Within r2SCAN + SOC, Ca2GaGeP (P21/m) (remark: The undoped crystal's own electrons and holes change the coefficient by 10 μV/K or more up to 10¹⁹ per cm³ at 300 K, up to 10¹⁹ at 600 K and up to 10²⁰ at 900 K, and the second set's often at heavier doping and lower temperature too. Those values hang on the gap, and on giving electrons and holes the same relaxation time. r2SCAN usually makes a gap too narrow. HSE06 gives these bands a gap of 0.34 eV) is found to have a S (undoped, highest-σ direction, 300 K) of 102 μV K⁻¹, a S (undoped, highest-σ direction, 600 K) of 73 μV K⁻¹, a S (undoped, highest-σ direction, 900 K) of 63 μV K⁻¹, a thermoelectric power of the undoped crystal along its second-best conducting axis at 300 K of -186 μV K⁻¹, a thermoelectric power of the undoped crystal along its second-best conducting axis at 600 K of -141 μV K⁻¹ and a thermoelectric power of the undoped crystal along its second-best conducting axis at 900 K of -114 μV K⁻¹.
Hole carriers in Ba3YB9O18 (P63/m) was studied in r2SCAN + SOC (remark: The holes are so heavy that they may hop rather than move in bands, which the calculation assumes), where its peak τ-scaled power factor σS²/τ at 300 K equals 7.1 ×10¹⁰ W/(m K² s), its peak τ-scaled power factor σS²/τ at 600 K equals 8.3 ×10¹⁰ W/(m K² s) and its peak τ-scaled power factor σS²/τ at 900 K equals 8.7 ×10¹⁰ W/(m K² s).
Within r2SCAN+rVV10 and r2SCAN, BaMg5Bi4 (P-3m1) is found to have a ν of the strongest IR band of 195 cm^-1, an integrated IR intensity (strongest peak) of 1115 km/mol, a total infrared absorption intensity of 3456 km/mol and a highest LO frequency of the IR-active modes of 242 cm^-1.
Within r2SCAN, pyrite-type iron diselenide (T/K = 300) is found to have a lattice thermal conductivity of 20 W/mK, a k_L (no isotope scattering) of 24 W/mK, a lattice thermal conductivity at a grain size of 100 nm of 13 W/mK, a phonon thermal diffusivity of 8.3 mm²/s, a volumetric heat capacity at constant volume of 2.35 MJ/(m³ K) and an anharmonic linewidth/frequency (heat-capacity-weighted, %) of 0.25. In experiments on FeSe2 (Pnnm), the thermal conductivity is 7.96 W/(m K) (polycrystal, 99.7% dense, 300 K, less the electrons' part, laser flash).
Within r2SCAN, ordered Hg0.5Zn0.5S (Pna21) is found to have an average frequency weighted by the Hg partial VDOS of 58 cm^-1, an average frequency weighted by the Zn partial VDOS of 146 cm^-1 and an average frequency weighted by the S partial VDOS of 256 cm^-1.
BaYGe4N7 (P63mc) (at 300 K) was studied in r2SCAN, where its 3rd-order/2nd-order force ratio in percent for thermal displacements with classical statistics equals 14, its percentage share of four-phonon interactions in the scattering of heat-conducting phonons equals 11 and its percentage contribution of tunneling to thermal conductivity equals 4.
alpha-mercuric iodide (P42/nmc) was studied in r2SCAN + SOC, where its a-axis Seebeck coefficient α_a (undoped, T = 600 K) equals -650 μV K⁻¹, its a-axis Seebeck coefficient α_a (undoped, T = 900 K) equals -474 μV K⁻¹, its intrinsic S_cc(600 K) equals -770 μV K⁻¹ and its intrinsic S_cc(900 K) equals -576 μV K⁻¹.
alpha-CoV2O6 (C2/m) (at 600 K) was studied in r2SCAN+U, where its frequency at 50% cumulative lattice thermal conductivity for 100 nm grains equals 136 cm^-1 and its frequency at 90% cumulative lattice thermal conductivity for 100 nm grains equals 726 cm^-1.
Within r2SCAN+rVV10, InGa3Se4 (P63mc) (at 300 K) is found to have a v_median of heat carriers along the axis of largest κ of 1.5 km/s and a median lifetime of heat-carrying phonons along the direction of highest thermal conductivity of 36 ps.
Within r2SCAN and HSE06, M'-fergusonite europium orthotantalate is found to have a static dielectric constant of 16.
Within r2SCAN, half-Heusler MgAuSn (remark: without LO-TO splitting) is found to have a highest-frequency Γ mode without LO–TO splitting of 208 cm^-1.
CaSc2S4 (Pnma) (T/K = 600) was studied in r2SCAN, where its grain-interior phonon thermal conductivity parallel to a at 100 nm grain size equals 1.1 W/mK, its intragrain lattice thermal conductivity along b for a grain size of 100 nm equals 2.4 W/mK and its κ_L along c in a single 100 nm grain equals 1.4 W/mK.
Ba3HfV2O9 (C2) was studied in r2SCAN+U (remark: without LO-TO splitting), where its highest-frequency Γ mode without LO–TO splitting equals 777 cm^-1.
Within r2SCAN+rVV10 and r2SCAN, Mg2Ga2Se4S (P-3m1) is found to have an effective LO phonon energy ħω_LO of 35 meV.
Within r2SCAN, BiGaRuO6 (P42nm) (T/K = 300) is found to have an a-axis lattice thermal conductivity of 9.5 W/mK, a LTC along the b-axis of 9.5 W/mK and a lattice thermal conductivity along the c axis of 12 W/mK.
Y2AgAuO4 (P-6m2) (T/K = 300) was studied in r2SCAN, where its a-axis lattice thermal conductivity equals 12 W/mK, its LTC along the b-axis equals 12 W/mK and its lattice thermal conductivity along the c axis equals 16 W/mK.